Simulation summary

We ran vdW-DF-C09 on Bi3 Sr4 in I4̄3d and found that its computed energy gap is 0.00 eV. When ordered Ge₀.₇₅Si₀.₂₅ in P3m1 (biaxial ε_∥ = -2.25%, (0001) plane) is calculated with B3PW91, the computed energy gap is 1.06 eV. We ran PBEsol on a 2D sheet of lead(II) oxide (PbO) and found that its computed energy gap is 2.50 eV. We ran PBE0@PBE on As3 P1 S12 Zr2 in Pm (+1.5% shear, axes [001] and [010]) and found that its computed energy gap is 2.59 eV. We ran GW (G0W0@PBE) on ordered MoSe₀.₅Te₁.₅ in P3m1 (remark: doubtful) and found that its computed energy gap is 0.83 eV. We ran PBEsol+D3(BJ) on Ca1 N8 Si6 in Imm2 and found that its computed energy gap is 2.91 eV. When rock-salt LuS in Fm-3m is calculated with r2SCAN, the computed energy gap is 0.00 eV. When Al1 Ga2 N3 (alloy, P63mc) is measured, the band gap is 4.09 eV (film, photoluminescence peak). We ran HSE06@PBE on Al1 Ga2 N3 in P3m1 (under biaxial strain of +1.6% in the (101̄0) plane, other dimensions fixed) and found that its computed energy gap is 3.36 eV. When alpha-Ga₄GeO₈ (at 3 GPa) is calculated with HSE06@PBE, the computed energy gap is 3.89 eV. When AuGaSe2 in I222 (on the lattice of TlGaSe2) is calculated with LDA, the computed energy gap is 0.00 eV. When C2 Pb1 Si1 in P3m1 is calculated with PBE0, the computed energy gap is 1.78 eV. We ran AM05 on ReFeAs in P-62m and found that its computed energy gap is 0.00 eV.